r²SCAN+rVV10 predicts that K2Li2PaSe4 (space group C2/m, #12) has a formation energy of -1.58 eV per atom.
r²SCAN+U predicts that Cr3Sb(PO4)6 (space group P1) has an electron mass (at 24° from [1−11]) of 11 m_e, an electron mass (at 25° from [1−1−1]) of 21 m_e and an electron mass (at 18° from [11−1]) of 41 m_e.
r²SCAN+U predicts that orthorhombic perovskite SrUO3 has a nearest neighbours (U–O) of 2.24 Å and a nearest neighbours (Sr–O) of 2.50 Å.
r²SCAN+rVV10 predicts that Cs3HoEr2Te6 (space group C2/m, #12) (remark: 4f levels left out) has an energy above hull of 0.0 meV/atom, a density of 6.03 g/cm³ and a formation energy with spin-orbit coupling of -1.631 eV/atom.
DFT-r2SCAN gives Y2ZrZn (space group P4/mmm, #123) a nearest neighbours (Y–Zn) of 3.09 Å and a nearest neighbours (Y–Zr) of 3.38 Å.
DFT-r2SCAN predicts that AgCuIn2S4 (space group I-42m, #121) has a gap slope with pressure of 37.8 meV/GPa, a calculated gap slope with log volume of -2.53 eV, a calculated least direct gap slope with log volume of -2.53 eV and a hydrostatic bulk modulus of 67.0 GPa.
DFT-r2SCAN predicts that Ca10Sn6F (space group I-42m, #121) has a states at the Fermi level of 0.67 per eV per atom.
r²SCAN+rVV10 shifted to the HSE06 gap gives CsNpBr6 (space group R-3m, #166) a calculated onset above band gap of 0.55 eV, an onset of direct absorption at 10 per μm of 2.45 eV, a direct absorption at 589 nm of 1.8 per μm and an efficiency of an ideal solar cell 0.5 μm thick by direct absorption of 17.5 %.
DFT-HSE06 gives RbMnRhCl6 (space group P312, #149) a sizes of the largest moments within atomic spheres (Mn) of 4.49 μB.
DFT-r2SCAN gives La2Pd8As (space group Amm2, #38) a plasma frequency of 2.87 eV, a rms Fermi velocity of 3.82 ×10⁵ m/s, a resistivity times mean free path of 25.0 ×10⁻¹⁶ Ω m², a lowest plasma frequency of 2.03 eV, a highest plasma frequency of 3.77 eV and a resistivity times mean free path along best axis of 14.9 ×10⁻¹⁶ Ω m².
r²SCAN+rVV10 predicts that SnBr4 (space group P21/c) has a volume of 35.5 Å³ per atom. In experiments on it, the volume is 38.96 Å³/atom (diffraction).
DFT-r2SCAN gives Ru2WAl (space group Fm-3m, #225) a formation energy of -0.36 eV per atom.
r²SCAN+U gives Rb4CuCo2O7 (space group P-1, #2) a nearest neighbours (Co–O) of 1.74 Å, a nearest neighbours (Cu–O) of 1.96 Å and a nearest neighbours (Rb–O) of 2.80 Å.
r²SCAN+U gives Ti3NbO8 (space group P2/m, #10) a site moments (Nb) of 0.07 μB.
r²SCAN+rVV10 predicts that RbEuHgSe3 (space group Cmcm) has a nearest neighbours (Hg–Se) of 2.60 Å, a nearest neighbours (Eu–Se) of 2.96 Å and a nearest neighbours (Rb–Se) of 3.42 Å.
DFT-r2SCAN gives Ru4AlGe3 (space group P4/mmm, #123) a unscreened plasma energy of free electrons of 6.20 eV, a sunlight absorbed by an opaque piece of 44 %, a daylight through a 10 nm film of 29 % and a mean interband ε2 from 800 to 2500 nm of 8.1.
DFT-r2SCAN predicts that Np2Sb (space group P63/mmc, #194) has a states at the Fermi level per eV per atom of its element (Np 6d) of 0.22, a states at the Fermi level per eV per atom of its element (Np 5f) of 1.71, a states at the Fermi level per eV per atom of its element (Sb 5s) of 0.007 and a states at the Fermi level per eV per atom of its element (Sb 5p) of 0.47.
DFT-r2SCAN gives La2IrIn (space group P4/mmm) a width of hyperbolic range of 0.00 eV and a mean interband ε2 from 800 to 2500 nm of 39.
DFT-r2SCAN predicts that SrNiPdSi2 (space group I-4m2, #119) has a plasma frequency of 5.33 eV, a rms Fermi velocity of 5.81 ×10⁵ m/s, a resistivity times mean free path of 10.5 ×10⁻¹⁶ Ω m², a lowest plasma frequency of 5.29 eV, a highest plasma frequency of 5.34 eV and a resistivity times mean free path along best axis of 9.74 ×10⁻¹⁶ Ω m².
DFT-r2SCAN predicts that Pm(BH4)3 (space group Fm-3c, #226) has an electron density of states mass of 3.6 m_e, an effective density of conduction states at 300 K of 1.7e+20 per cm³, a distance to the next conduction band of 0.00 eV, a hole mass of 1.2 m_e, a hole density of states mass of 2.8 m_e and an effective density of valence states at 300 K of 1.2e+20 per cm³.
DFT-r2SCAN predicts that La2Rh3AuAs4 (space group P-4m2, #115) has a mean interband ε2 from 800 to 2500 nm of 27.
r²SCAN+rVV10 predicts that C16H11FeNO5S2 (space group P-1) has a mean Bader charge (N) of -1.30 e, a mean Bader charge (H) of 0.08 e, a mean Bader charge (Fe) of 0.85 e, a mean Bader charge (C) of 0.32 e, a mean Bader charge (O) of -1.19 e and a mean Bader charge (S) of 0.18 e.
DFT-r2SCAN gives Pd2AgSb (space group Fm-3m, #225) (remark: metallic, and in good metals electrons carry most of the heat) a bulk over shear modulus of 5.21, a longitudinal sound speed of 3.88 km/s, a transverse sound speed of 1.52 km/s, a mean sound speed of 1.72 km/s, a Debye temperature of 199 K and a minimum lattice thermal conductivity of 0.58 W/(m K).
DFT-r2SCAN predicts that MnFe3Al2 (space group Cmmm) has a reflectance (450 nm) of 49 %, a reflectance (550 nm) of 56 %, a reflectance (633 nm) of 59 % and a reflectance (650 nm) of 59 %.
DFT-r2SCAN predicts that Au3SiBi (space group Pmn21, #31) has a unscreened plasma energy of free electrons of 3.97 eV, a least unscreened plasma energy over polarisations of 3.52 eV, a lowest plasmon of 9.97 eV, a plasmonic quality −ε1/ε2 at 633 nm of 0.13, a sunlight absorbed by an opaque piece of 36 % and a daylight through a 10 nm film of 16 %.
DFT-r2SCAN gives BaCa3Mg8 (space group R3m, #160) a width of hyperbolic range of 0.00 eV and a mean interband ε2 from 800 to 2500 nm of 41.
DFT-r2SCAN predicts that Gd5YN6 (space group C2/m, #12) has a plasma frequency of 0.93 eV, a rms Fermi velocity of 4.58 ×10⁵ m/s, a resistivity times mean free path of 294 ×10⁻¹⁶ Ω m², a lowest plasma frequency of 0.92 eV, a highest plasma frequency of 0.93 eV and a resistivity times mean free path along best axis of 290 ×10⁻¹⁶ Ω m².
DFT-r2SCAN predicts that TiNiAl (space group Amm2, #38) has a resistivity times mean free path along worst axis of 21.4 ×10⁻¹⁶ Ω m² and a spin polarisation of current of -34 %.
DFT-HSE06 predicts that Rb2BiScTe4 (space group P2/m) has a calculated band gap of 2.11 eV.
DFT-r2SCAN predicts that Nb6WFe (space group I4/mmm, #139) has a resistivity times mean free path along worst axis of 14.4 ×10⁻¹⁶ Ω m².
DFT-r2SCAN predicts that Y2Mn5B4 (space group Fmmm, #69) has a mean interband ε2 from 800 to 2500 nm of 27.
DFT-r2SCAN predicts that HfFePtAl (space group F-43m, #216) has a states at the Fermi level of 0.34 per eV per atom.